Simulation summary

LiSb3O4Cl2 (Amm2), +1% biaxial strain in the (100) plane by PBE0 (remark: without LO-TO splitting) -> top zone-centre optical mode 586 cm⁻¹
Y2In (P63/mmc) by DFT (r2SCAN) (remark: without LO-TO splitting) -> top zone-centre optical mode 168 cm⁻¹
MoFe4 (Fmmm) by r2SCAN+rVV10 -> DOS within ~0.4 eV of E_F 0.711 states/eV per atom, spin polarisation near the Fermi level -7.08 %, highest spin magnetic moment among all atomic sites 2.746 μ_B
Ga3AlAs2Sb2 (P3m1), -2% biaxial strain in the (11-20) plane by DFT (PBEsol) -> calculated bandgap 0.0 eV
cuprite Cu2O, +2.25% uniaxial strain along [111], other dimensions held by HSE12s -> calculated bandgap 2.2 eV [experimental value: unstrained Cu2O (Pn-3m): band gap = 2.2 eV (direct)]
SrBiAgSe3 (Cmcm) by hybrid DFT (HSE06) -> E_form -0.9 eV atom⁻¹
KRhSSe (R3m) by DFT (PBEsol) -> bulk modulus 64 GPa
Ag2TlBiCl6 (R3), +2% biaxial strain in the (0001) plane by DFT (r2SCAN) -> lowest zone-centre optic mode frequency (negative when imaginary) 33.33 cm⁻¹, relative permittivity ε_r (electronic contribution, averaged over directions) 3.931, mean long-wavelength refractive index 1.983, birefringence n_∥ − n_⊥ relative to the optic axis -0.065
TiPtCu2 (P4/mmm) by BLYP -> E_form -0.3 eV atom⁻¹
In3GaNAs3 (P3m1) by DFT-LDA -> DOS within ~0.2 eV of E_F 0.115 states/eV per atom
AgAu3Br3I (Cm) by DFT (r2SCAN) -> E_form -0.2 eV atom⁻¹
ordered MnIn0.5Ga0.5 (P4/mmm) by DFT (r2SCAN) (remark: doubtful) -> E_form -0.1 eV atom⁻¹
Ta3Pt4Cu (Pmmm), on the lattice of Ta3Ru4Cu by HISS -> calculated bandgap 0.0 eV
CuGaAl (P4/nmm) by rVV10 -> calculated bandgap 0.0 eV
Li2PbS3 (Imm2) by PET-MAD-S 1.6 (machine-learned potential) -> shear modulus (VRH average) 15.25 GPa, Young's modulus (Voigt–Reuss–Hill average) 39.44 GPa, isotropic Poisson ratio (VRH) 0.293, polycrystalline longitudinal sound velocity 3.708 km/s, transverse acoustic velocity v_T in polycrystalline form 2.007 km/s, Debye temperature Θ_D from the average sound velocity 233.8 K
CuInTe2 (R3m) by WC -> DOS within ~0.2 eV of E_F 0.142 states/eV per atom
Rh (P63/mmc), +2% biaxial strain in the (0001) plane by r2SCAN+SOC -> DOS within ~0.2 eV of E_F 1.523 states/eV per atom, mean magnitude of the group velocity on the Fermi surface 3.889 10⁵ m/s, energy relative to the unstrained structure 18.13 meV per atom, mean in-plane stress σ_∥ (positive = tensile) 9.836 GPa
TiRh2Al3 (P4/mmm), +0.75% biaxial strain in the (001) plane by DFT (r2SCAN) -> a-axis length 2.968 angstrom, lattice constant c 9.726 angstrom, mass density 6.485 g/cc, average nearest-neighbor distance ⟨d_NN⟩ 2.614 angstrom, shortest bond length from Ti to its first coordination sphere 2.816 angstrom, distance from Ti to its farthest first-shell neighbor 2.968 angstrom
Ti2Zn (P63/mmc) by DFT (PBEsol) -> E_form -0.1 eV atom⁻¹
MgAgPdAu (Pmmm) by DFT (PBEsol) -> ρ(300 K) 4 uOhm cm
TiAg2 (Cmmm), on the lattice of TiRu2 by rSCAN -> DOS within ~0.2 eV of E_F 0.655 states/eV per atom, spin polarisation near the Fermi level 16.62 %, highest spin magnetic moment among all atomic sites 1.081 μ_B
Ga3PAsSb (Imm2) by HSEsol -> calculated bandgap 1.0 eV
Cr4N (Cmmm) by DFT (PBEsol) (remark: doubtful: it relaxed to a cell whose proportions differ from the given one's by over 8%) -> lowest zone-centre optic mode frequency (negative when imaginary) 59.05 cm⁻¹
In2Ga3Sb2As3 (Imm2) by DFT (PBEsol) (remark: without LO-TO splitting) -> top zone-centre optical mode 243 cm⁻¹
La2CdPbO4Br2 (Amm2) by DFT (r2SCAN) -> CBM effective mass 0.98 mₑ
MnPtF6 (R-3) by r2SCAN-L -> highest spin magnetic moment among all atomic sites 4.501 μ_B
BaAg2GeSSe3 (P1) by r2SCAN+D3(BJ) -> calculated bandgap 0.7 eV
Hf4PbSiAs6 (I-42m) by DFT-LDA -> E_form -0.6 eV atom⁻¹
Ti4Cr (I4/m) by AM05 -> DOS within ~0.2 eV of E_F 1.435 states/eV per atom
BaZnOS (P63mc) by DFT (PBEsol) -> lowest zone-centre optic mode frequency (negative when imaginary) 50.07 cm⁻¹, mean κ_lat (T = 300 K) 3.481 W/(m K), κ_L perpendicular to c at 300 K 3.736 W/(m K), lattice thermal conductivity κ_L along c at 300 K 2.973 W/(m K), orientation-averaged phonon thermal conductivity at 300 K for isotopically pure material 3.514 W/(m K)
Cu2ZnSnS4 (I-4), +2.4% biaxial strain in the (001) plane by DFT-LDA -> energy relative to the unstrained structure 5.731 meV per atom, mean in-plane stress σ_∥ (positive = tensile) 2.074 GPa
GdCo3B2 (P6/mmm) by LDA+U -> cell volume per atom 10 Å3/atom [experimental value: volume = 11.29 Å³/atom (diffraction)]